Calculated properties

With PET-OMAD-S (machine-learned potential), we obtain for CuAu-ordered InGaSb₂ (No. 115) a volume of 31.5 Å³/atom. With DFT-r2SCAN, we obtain for CaCu₅ (No. 191) a volume of 14.8 Å³/atom. Calculations on Ga₄SbAs₃ (No. 215) with PET-OMAD-S (machine-learned potential) yield a volume of 24.1 Å³/atom. Calculations on NaTlS₂ (No. 166) with DFT-PBEsol yield a volume of 21.8 Å³/atom. With PET-OMAD-S (machine-learned potential), we obtain for PtAl (I41/amd) a volume of 14.3 Å³/atom. With DFT (LDA), we obtain for macedonite (lead titanate) (under 5 GPa pressure) a volume of 11.6 Å³/atom. Measurements on PbTiO3 (P4mm) at ambient pressure find a volume of 12.66 Å³/atom (90 K, diffraction). With DFT-PBE, we obtain for AlB2-type scandium diboride (under 1.5 GPa pressure) a volume of 9.9 Å³/atom. As measured, ScB2 (P6/mmm) at ambient pressure has a volume of 10.08 Å³/atom (diffraction). Calculations on half-Heusler HfNiSn (F-43m) with DFT-PBEsol yield a volume of 18.3 Å³/atom. When it is measured, the volume is 18.76 Å³/atom (diffraction). Calculations on LiLa (P4/mmm) with DFT-PBE yield a volume of 29.4 Å³/atom. With DFT-r2SCAN, we obtain for NbTaN₂ (No. 164) a volume of 10.8 Å³/atom. With PET-OMAD-S (machine-learned potential), we obtain for B1 potassium iodide a volume of 43.0 Å³/atom. Measurements on it find a volume of 43.78 Å³/atom (diffraction). Calculations on Li₂AuSn (No. 216) with optB88-vdW yield a volume of 17.8 Å³/atom. Experimentally, it has a volume of 16.68 Å³/atom (diffraction).